Calculated properties

- CdMgTe2 (No. 156), +3% uniaxial deformation along [11-20], cell otherwise fixed: PBE0@PBE theoretical min. direct gap 2.755 eV
- HgCdSeTe (No. 25), -1% equibiaxial strain in (001): PBEsol+SOC (remark: doubtful: so small a gap may close between the k-points) theoretical E_g 0.02 eV
- SnTiCa2O6 (No. 123), P = 12 GPa: PET-OMat-S (machine-learned potential) mean atomic volume 11.8 Å3/atom
- Co6HfGe3Si3 (No. 187), +0.75% uniaxial strain parallel to [11-20]: MACE-MPA-0 (machine-learned potential) elastic strain energy 0.576 meV per atom, axial stress under uniaxial loading (tensile positive) 1.925 GPa
- As2Sb2Se3Te3, free-standing 2D crystal: DFT (PBE) (remark: doubtful) EA 4.73 eV
- BaSrTi2O6 (Pmm2), +1.6% uniaxial strain along [001]: rigid-ion Morse (force field) (remark: doubtful) mean atomic volume 12.5 Å3/atom
- Sr2Si (No. 62): PBE+D3(BJ) theoretical E_g 0.34 eV
- BaSb2 (P21/m): DFT (PBE) smallest first-neighbour distance of barium 3.562 Å, longest Ba bond length in the first coordination shell 4.559 Å
- ReCrS6 (No. 83), P = 5 GPa: DFT (PBE) N(E) within ~0.2 eV of E_F 0.432 states/eV per atom
- Ge2TiSbTe5 (No. 156), -3% uniaxial deformation along [11-20], cell otherwise fixed: rev-vdW-DF2 mean nearest-neighbor separation 2.853 Å, smallest first-neighbour distance of tellurium 2.804 Å, longest Te bond length in the first coordination shell 3.082 Å
- Y6GaC2Pb (No. 123): PET-OMAD-S (machine-learned potential) mean atomic volume 22.6 Å3/atom
- MnSiN2 (No. 33), +3.6% equibiaxial strain in (001), other strain components zero: DFT (PBEsol) largest single-site spin moment (m_max) 3.680 μB, half-trace of the in-plane stress tensor (compression negative) 12.90 GPa
- AlGa2GdO6 (No. 8): MACE-MPA-0 (machine-learned potential) lowest ω_opt(Γ) (< 0 if imaginary) 62.99 cm-1
- WSe2, free-standing 2D crystal, constrained to the WS2 lattice: DFT (PBEsol) EA 3.56 eV
- Zn5Se2Te3 (No. 8): SevenNet-0 (machine-learned potential) polycrystalline shear modulus in the Voigt-Reuss-Hill approximation 16.75 GPa, E_VRH 44.94 GPa, VRH Poisson's ratio 0.342, longitudinal wave speed c_L in a polycrystal 3.618 km s⁻¹, transverse acoustic velocity v_T in polycrystalline form 1.774 km s⁻¹, θ_D from elastic constants 197.6 K
- TiAl2SrO6 (No. 123), constrained to the SrAl2ZrO6 lattice: GW (G0W0 from PBE) theoretical min. direct gap 1.761 eV
- NaCl-type CdTe: WC N(E) within ~0.2 eV of E_F 0.438 states/eV per atom, average electron speed at the Fermi level 5.829 10⁵ m/s
- K2HCl (P4/mbm): DFT (PBE) mean atomic volume 25.9 Å3/atom
- TiTaC2 (P2/m): DFT (PBE) mean atomic volume 10.7 Å3/atom
- simple cubic Sn, P = 2 GPa: optB86b-vdW N(E) within ~0.2 eV of E_F 0.555 states/eV per atom, average electron speed at the Fermi level 13.27 10⁵ m/s
- potarite (HgPd) (No. 123): r2SCAN meta-GGA mean atomic volume 17.7 Å3/atom; vs experimental value: volume = 16.95 Å³/atom (diffraction)
- Ni5PtFe2Mn2 (No. 99): r²SCAN+rVV10 net magnetization 1.75 μB/atom
- half-Heusler PtHfGe: DFT (PBEsol) bulk modulus 165 GPa
- ScGe2SbTe5 (No. 156), -1.5% equibiaxial strain in (0001): GLLB-SC (remark: doubtful) CBM effective mass 0.68 mₑ
- Zn3CdTe4 (No. 8), -2.25% equibiaxial strain in (001): HSE06@PBE theoretical E_g 1.90 eV
- Al4As3Sb (No. 8), +1% equibiaxial strain in (010), other strain components zero: GFN1-xTB (tight binding) elastic strain energy 2.217 meV per atom, half-trace of the in-plane stress tensor (compression negative) 1.511 GPa
- Ga2In4As3Sb3 (No. 5), -1.2% uniaxial strain parallel to [001]: PET-OMAD-S+D3(BJ) (machine-learned potential) elastic strain energy 0.538 meV per atom, axial stress under uniaxial loading (tensile positive) -0.492 GPa
- Co2NiSi6 (No. 71): DFT (PBEsol) N(E) within ~0.2 eV of E_F 0.233 states/eV per atom
- GeSi3O8 (No. 5), +0.8% equibiaxial strain in (001): MACE-MPA-0 (machine-learned potential) mean atomic volume 16.0 Å3/atom
- RhCuAl4 (Cmmm): DFT (PBEsol) N(E) within ~0.2 eV of E_F 0.401 states/eV per atom
- Al2Ga2PAs3 (No. 115), -0.5% equibiaxial strain in (001): DFT-LDA theoretical E_g 1.09 eV
- CsCl-type ZnY: DFT-LDA N(E) within ~0.2 eV of E_F 1.184 states/eV per atom, average electron speed at the Fermi level 2.737 10⁵ m/s